DFT results

Compound & Symmetry & System & Functional & Remark & Result & measured \\
\hline
cuprite Cu$_2$O & - & - & DFT (PBE) & - & direction-averaged hole mass m$_h$ (harmonic mean) 0.447 mₑ & hole mass 0.58 m_e (cuprite) \\
BaPbHf$_2$O$_6$ & P4/mmm, tetragonal & - & DFT (PBE) & doubtful & direction-averaged hole mass m$_h$ (harmonic mean) 1.548 mₑ & - \\
GeSi$_{11}$ & P3m1, trigonal & - & r2SCAN meta-GGA & - & direction-averaged hole mass m$_h$ (harmonic mean) 0.246 mₑ & - \\
Bi$_2$Te$_2$Se & - & 2D sheet & SCAN & - & direction-averaged hole mass m$_h$ (harmonic mean) 0.307 mₑ & - \\
MgCdZnO3 & P3m1 & -1% biaxial strain in the (11-20) plane & DFT (PBEsol) & doubtful & direction-averaged hole mass m$_h$ (harmonic mean) 1.074 mₑ & - \\
CdBr$_2$ & - & 2D sheet & TPSS & doubtful & direction-averaged hole mass m$_h$ (harmonic mean) 1.624 mₑ & - \\
Mg3Zn2S5 & Immm & -3% uniaxial strain along [010], other dimensions held & DFT (PBE) & - & direction-averaged hole mass m$_h$ (harmonic mean) 0.685 mₑ; elastic strain energy 7.678 meV per atom; longitudinal stress in uniaxial tension (+) or compression (−) -4.992 GPa & - \\
Al$_4$AsSb$_3$ & I-42m, tetragonal & - & SCAN & - & direction-averaged hole mass m$_h$ (harmonic mean) 0.203 mₑ; modulus of rigidity (Hill average) 34.97 GPa; Young's modulus (Voigt–Reuss–Hill average) 87.97 GPa; second-order elastic constant C$_{11}$ 93.03 GPa; second-order elastic constant C$_{12}$ 44.31 GPa & - \\
WMoS$_2$Se$_2$ & P-6m2, hexagonal & under uniaxial strain of +1.5% in the [1-100] direction, other dimensions fixed & r2SCAN+D3(BJ)-ATM & - & direction-averaged hole mass m$_h$ (harmonic mean) 0.756 mₑ; elastic strain energy 2.864 meV per atom; longitudinal stress in uniaxial tension (+) or compression (−) 3.096 GPa & - \\
K2AgSbBr6 & Fm-3m & - & rVV10 & - & direction-averaged hole mass m$_h$ (harmonic mean) 0.330 mₑ & - \\
Ga$_2$AlN$_3$ & P3m1, trigonal & at a pressure of 8 GPa & DFT (PBEsol) & - & direction-averaged hole mass m$_h$ (harmonic mean) 0.638 mₑ & - \\
Ca$_2$ScNbO$_6$ & Pmm2, orthorhombic & - & DFT (PBEsol) & doubtful & direction-averaged hole mass m$_h$ (harmonic mean) 1.562 mₑ & - \\